First-principles data

DFT-PBEsol gives SrMg2Bi2 (P-3m1) (-2.4% uniaxial strain along [11-20]) a volume of 31.0 Å³ per atom.

DFT-PBE predicts that BaSrTi2O6 (P4/mmm) (+0.5% uniaxial strain along [001]) has a calculated smallest direct gap of 1.988 eV. In the lab, BaSrTi2O6 (alloy, Pm-3m) shows a smallest direct gap of 3.96 eV (film, optical transmittance).

LAK predicts that PtCu2Al (R-3m) has a formation energy of -0.19 eV per atom.

GFN1-xTB (tight binding) predicts that cubic InN has a volume of 17.4 Å³ per atom. Experiment gives InN (P63mc) a volume of 15.39 Å³/atom (diffraction).

DFT-PBEsol gives MgZnO2 (R-3m) a volume of 9.5 Å³ per atom.

vdW-DF predicts that Sn2Ge3Te5 (C2/m) has a volume of 32.1 Å³ per atom.

GLLB-SC predicts that HfZrO4 (P-4m2) has a mean electron effective mass of 1.13 electron masses.

DFT-PBEsol gives CaMn2Sb2 (P-3m1) (at 4 GPa) a largest spin moment on one atom of 3.408 μB. When CaMn2Sb2 (P-3m1) at ambient pressure is measured, the ordered moment is 3.46 μB (for Mn, neutron diffraction).

MACE-MPA-0 (machine-learned potential) predicts that Sc3InO4Se2 (Amm2) has a volume of 15.3 Å³ per atom.

SevenNet-0+D3(BJ) (machine-learned potential) gives orthorhombic MgSiN2 (Pna21) (-2% biaxial strain in the (100) plane) an energy relative to the unstrained cell of 8.959 meV/atom and a mean in-plane stress, positive in tension of -6.841 GPa.

DFT-PBEsol gives Cu2ZnSnS4 (I-42m) a volume of 19.5 Å³ per atom. In the lab, Cu2ZnSnS4 (I-4) shows a volume of 20.02 Å³/atom (293 K, diffraction).

DFT-PBE gives TaNb4 (Fmmm) (on the lattice of TaMo4) a density of states within about 0.2 eV of the Fermi level of 1.345 states/eV per atom.

DFT (r2SCAN) predicts that BaSrHfTiO6 (Cm) (-2% uniaxial strain along [001]) has a volume of 13.1 Å³ per atom.

DFT-PBE gives simple cubic Bi a volume of 35.2 Å³ per atom. When Bi (R-3m) is measured, the volume is 34.99 Å³/atom (4 K, diffraction).

DFT-PBE predicts that CaPbTi2O6 (P4mm) has a lattice constant a of 3.806 Å, a lattice constant c of 9.237 Å, a density of 5.449 g/cm³, a mean distance to the nearest neighbour of 1.980 Å, a shortest distance from Ca to its first shell of neighbours of 2.346 Å and a longest distance from Ca to its first shell of neighbours of 2.346 Å.

DFT-PBEsol predicts that Mg4GeSiO8 (F-43m) has a lowest optical phonon at the zone centre (negative if imaginary) of 196.5 cm⁻¹, a mean electronic relative permittivity of 3.270, a long-wavelength refractive index (mean over directions) of 1.808 and a birefringence (extraordinary less ordinary index) of 0.000.